Simulation summary

MnPt6In [P4/mmm], +3.6% shear strain between [110] and [001]
functional: PBEsol+DMFT
largest lasting moment of a d shell in the paramagnet: 3.942 μB
largest instantaneous moment of a d shell: 4.047 μB

Sb3AlN2As2 [P3m1, #156]
functional: r²SCAN+SOC
formation energy: 0.02 eV per atom

n = 2 Ruddlesden–Popper Sr3Ti2O7
functional: r2SCAN meta-GGA
formation energy: -3.44 eV per atom

La2ZnPtO6 [C2/m, #12]
functional: MACE-MPA-0 (machine-learned potential)
formation energy: -2.34 eV per atom

wolframite-type ScTaO4
functional: r2SCAN meta-GGA
formation energy: -3.51 eV per atom

C4H12Cl2PtS2 [P21/c, #14], at 1 GPa
functional: HSE06+D3
electron effective mass: 1.33 electron masses

NbSn3S7Se [R3m, #160]
functional: DFT (PBEsol)
formation energy: -0.52 eV per atom

Ta7Co [Im-3m], on the lattice of V7Co
functional: HISS
density of states within about 0.2 eV of the Fermi level: 0.489 states/eV per atom
spin polarisation near the Fermi level: 12.57 %
largest spin moment on one atom: 1.319 μB

C14H14B2N2O12Pt [P-1], at 1.5 GPa
functional: r2SCAN meta-GGA
calculated smallest direct gap: 1.690 eV

SrYZn2Ga2 [P-3m1, #164]
functional: r2SCAN meta-GGA
density of states within about 0.2 eV of the Fermi level: 0.363 states/eV per atom

Ca2SbI [P3m1]
functional: DFT (PBEsol)
static dielectric constant: 9.8

TaMnPd2 [I4/mmm]
functional: PET-OMat-S (machine-learned potential)
remark: not the ground state
bulk modulus: 134 GPa

ZrCo4Cu [F-43m, #216], spins tetrahedral
functional: DFT-LDA
calculated band gap: 0.00 eV

wurtzite InSb [P63mc], +2.25% shear strain between [11-20] and [0001]
functional: PET-MAD-S 1.6 (machine-learned potential)
energy relative to the unstrained cell: 0.928 meV/atom
shear stress: 0.369 GPa

Co3Mo2Al [P4/mmm], on the lattice of Ti3Mo2Al
functional: MACE-MPA-0 (machine-learned potential)
elastic constant C11: 17.59 GPa
elastic constant C12: 45.22 GPa
elastic constant C13: 22.96 GPa
elastic constant C33: 53.31 GPa
elastic constant C44: 13.79 GPa

C18H10Cl2O2S2 [P-1, #2], at 4.5 GPa
functional: r²SCAN+D3(BJ)
calculated band gap: 1.24 eV
experiment: C18H10Cl2O2S2 (P-1) at ambient pressure: optical gap = 2.08 eV (295 K, optical spectroscopy)

TiPdGe [Pnma, #62], at 20 GPa
functional: r2SCAN meta-GGA
lattice constant a: 6.142 Å
lattice constant b: 3.732 Å
lattice constant c: 7.360 Å
density: 8.935 g/cm³
mean distance to the nearest neighbour: 2.445 Å
shortest distance from Ge to its first shell of neighbours: 2.386 Å
experiment: TiPdGe (Pnma): a = 6.371, b = 3.857, c = 7.537 Å (X-ray diffraction, on the paper's own axes)

Sn3VN [C2/m]
functional: r2SCAN meta-GGA
remark: doubtful: the cells may differ in a second way, such as a distortion that only some of them made, so their differences needn't come from the stated change
density: 6.528 g/cm³
mean distance to the nearest neighbour: 2.314 Å
lattice constant a: 9.408 Å
lattice constant b: 8.771 Å
lattice constant c: 6.285 Å
β of the conventional cell: 124.3 °

CuMn2InS4 [I-42m]
functional: MS-PBEl
magnetic moment: 0.00 μB per atom

Au4Cu3In [I4/mmm, #139]
functional: r2SCAN meta-GGA
volume: 15.8 Å³ per atom

ZnPb4S4Se [R3m, #160]
functional: HSE06 hybrid DFT
calculated smallest direct gap: 1.279 eV

Tl2GeClBr3 [Immm]
functional: GAM
volume: 36.6 Å³ per atom

C10H8 [P21/c, #14]
functional: r²SCAN+D3(BJ)
formation energy: -0.06 eV per atom
experiment: formation enthalpy = 78.53 kJ/mol (298.15 K, combustion calorimetry)

TiVO4 [I-4m2, #119]
functional: DFT (PBEsol)
density of states within about 0.2 eV of the Fermi level: 0.516 states/eV per atom
spin polarisation near the Fermi level: 89.13 %
largest spin moment on one atom: 0.900 μB